Calculated properties

Formula  Space group  Case  Theory  Remark  Result  measured
rock-salt PbS  -  -  HSE06  -  calculated maximum gap around the Fermi energy 1.008 eV; calculated occupied-unoccupied gap 1.008 eV  band gap 0.41 eV (cubic, 298 K)
ScCoTe  F-43m  (110) surface, 6.3 Å film  PBEsol  -  electron work function 3.59 eV  -
ordered W0.5Mo0.5GeSi  P4mm, no. 99  Nb_W defect, 1 out of 4  PBE  -  energy of substitution -0.81 eV  -
(11-20)-oriented AlGaScN3 surface  P3m1, no. 156  film 4.6 angstroms in thickness  PBEsol  -  electron affinity χ 3.75 eV  -
Al2Ga3InP6  P-4m2, no. 115  neutral P_Al defect, 24-atom cell, μi = μi(pure element)  PBEsol  -  formation energy E_f 2.85 eV  -
WTaS4  -  neutral v_W defect in a sheet, 36-atom cell, μi = μi(pure element)  PET-OMat-S (machine-learned potential)  -  formation energy E_f 5.36 eV  -
IrPtSi2  Pmn21  (100) surface, 7.1 Å film  MS2  -  electron work function 4.98 eV  -
YScSiO5  C2  Cl substituting for O (site 3 of 10), 1 in 20  r2SCAN+D3(BJ)  -  net spin magnetisation per cell 1 Bohr magnetons; highest spin magnetic moment among all atomic sites 0.275 Bohr magnetons  -
(10-10)-oriented wurtzite BN surface  -  film 6.6 angstroms in thickness  HSE06@PBE  -  calculated smallest direct gap 6.001 eV  BN (hexagonal (layered), P63/mmc): smallest direct gap 6.42 eV (film, 300 K, photocurrent excitation spectroscopy)
(11-20)-oriented ordered Hg0.5Zn0.5Se0.5Te0.5 surface  P3m1, no. 156  film 8.6 angstroms in thickness  r2SCAN  -  E_surf 0.20 J/m²  -
In4GaAlN6  P3m1  -  PET-OMat-S (machine-learned potential)  -  elastic stiffness coefficient c44 57.55 GPa  -
(10-11)-oriented Zn2CaSb2 surface  P-3m1, no. 164  film 3.5 angstroms in thickness  r2SCAN  doubtful: it includes the strain energy of another functional's geometry  E_surf 0.44 J/m²  -
InGaAsBi  R3m  (11-20) surface, 11.0 Å film  HSE06+D4  -  valence band maximum below the vacuum level 4.67 eV  -
HgTe  P3221  (10-10) surface, 6.9 Å film  LDA  doubtful: it includes the strain energy of another functional's geometry  E_surf 0.38 J/m²  -
GaInNAs  -  film, in (11-20) orientation,, ca. 7 Å thick, in the ordered crystal's own setting, outermost As sites occupied by Sb  HSE06  -  valence band maximum below the vacuum level 4.78 eV  -
Ti3Ta2NbC6  C2/m  (100) surface, 4.7 Å film  PBE  -  density of states within about 0.2 eV of the Fermi energy 0.486 states/eV per atom  -
Li4NI  R-3m, no. 166  neutral H_i defect, supercell of 24 atoms  HSE03  doubtful  calculated maximum gap around the Fermi energy 2.274 eV; net spin magnetisation per cell 0.000 Bohr magnetons; highest spin magnetic moment among all atomic sites 0.000 Bohr magnetons  -
Al2O3  R-3, no. 148  Ge_Al defect (site 1 of 3), with 25% germanium  PBE  doubtful: the moment doesn't fit the electron count, so bands are partly filled on this k-mesh  net spin magnetisation per cell 0.861 Bohr magnetons; highest spin magnetic moment among all atomic sites 0.287 Bohr magnetons  -
AuBr  -  S_Br defect in a sheet, 1 out of 18  HSE06  -  electron affinity χ 5.49 eV  -
CuCo  P-3m1, no. 164  Ag_Cu defect (next to 3 Co and 9 Cu), with 8.33% silver  PBE  -  lattice constant a 2.541 angstrom; length of lattice vector c 12.59 angstrom; average of the 12 shortest interatomic distances from the doping site 2.602 angstrom; relative change in volume per atom 2.305 %  -
Ta2O5  C2/m  -  r2SCAN  -  lattice constant a 8.441 angstrom; b 6.801 angstrom; length of lattice vector c 5.556 angstrom; lattice angle β of the conventional cell 129.8 degrees  -
(110)-oriented Al2AgCo surface  P4/mmm, no. 123  film 4.0 angstroms in thickness  PBEsol  -  density of states within about 0.2 eV of the Fermi energy 0.681 states/eV per atom; highest spin magnetic moment among all atomic sites 0.521 Bohr magnetons  -
V2Ti3Si3  P63/mcm, no. 193  Mo_V defect, 1 out of 8  PW91  -  density of states within about 0.4 eV of the Fermi energy 0.675 states/eV per atom  -
Ag4Na2S3  C2/m, no. 12  -  PET-OMAD-S (machine-learned potential)  -  bulk elastic modulus 40 GPa  -